{"compound": "KHI2", "space_group": "I4/mcm", "method": "PBEsol+D3(BJ)", "C13 [GPa]": 8.41, "C33 [GPa]": 16.95, "C44 [GPa]": 4.46, "ν (Hill average)": 0.290, "speed of sound (longitudinal, polycrystalline) [km s⁻¹]": 2.490, "polycrystalline transverse sound velocity [km s⁻¹]": 1.355}
{"compound": "In4NP3", "space_group": "Pmm2", "method": "HSE03+SOC", "calculated energy gap [eV]": 0.00}
{"compound": "RuPt2Au", "space_group": "P4/mmm", "method": "PET-OMAD-S (machine-learned potential)", "lowest optical-branch frequency at the BZ center (negative for an imaginary mode) [cm⁻¹]": 69.67}
{"compound": "Y2ZnAl", "space_group": "P4/mmm", "method": "PET-OMAD-S (machine-learned potential)", "Voigt–Reuss–Hill shear modulus [GPa]": 34.50, "Young's modulus E in the Hill approximation [GPa]": 86.85, "C11 [GPa]": 83.77, "C12 [GPa]": 45.70, "C13 [GPa]": 49.64, "C33 [GPa]": 82.64}
{"compound": "GdNiAs", "space_group": "P63/mmc", "method": "HSE06", "formation energy [eV per atom]": -1.19}
{"compound": "zinc monoxide", "space_group": "P63mc", "system": "+0.5% biaxial strain in the (11-20) plane", "method": "HSE06", "volume [A^3/atom]": 12.0}
{"compound": "ZrNi2Sn", "space_group": "Fm-3m", "system": "on the lattice of NbNi2Sn", "method": "optB86b-vdW", "magnetic moment per atom [μB/atom]": 0.00}
{"compound": "CsPbSb", "space_group": "P63mc", "method": "HSE06", "calculated direct gap E_g,dir [eV]": 0.846}
{"compound": "Mn2SnS4", "space_group": "Cmmm", "method": "MACE-MPA-0 (machine-learned potential)", "lowest optical-branch frequency at the BZ center (negative for an imaginary mode) [cm⁻¹]": 70.84}
{"compound": "Si", "space_group": "Ia-3", "system": "at 1.5 GPa", "method": "r2SCAN", "lowest optical-branch frequency at the BZ center (negative for an imaginary mode) [cm⁻¹]": 173.3}
{"compound": "Hf2MoPd", "space_group": "P4/mmm", "method": "AM05", "average DOS within approximately ±0.2 eV of the Fermi level [states/eV per atom]": 0.687, "avg. Fermi velocity v_F [10⁵ m/s]": 4.137}
{"compound": "BaCd2S3", "space_group": "Immm", "system": "on the lattice of BaSr2S3", "method": "PBEsol", "calculated direct gap E_g,dir [eV]": 0.557}
{"compound": "half-Heusler YNiSb", "method": "PBEsol", "volume [A^3/atom]": 20.5, "expt.": "volume = 20.96 Å³/atom (diffraction)"}
{"compound": "CsScTe2", "space_group": "P63/mmc", "method": "MACE-MPA-0 (machine-learned potential)", "bulk modulus B_0 [GPa]": 28}
{"compound": "Pb6Se5", "space_group": "C2/m", "method": "PET-OMat-S (machine-learned potential)", "bulk modulus B_0 [GPa]": 31}
{"compound": "Hg3SSe2", "space_group": "P3m1", "system": "on the lattice of Cd3SSe2", "method": "PBEsol", "remark": "without LO-TO splitting", "ω_max(Γ) [cm⁻¹]": 274}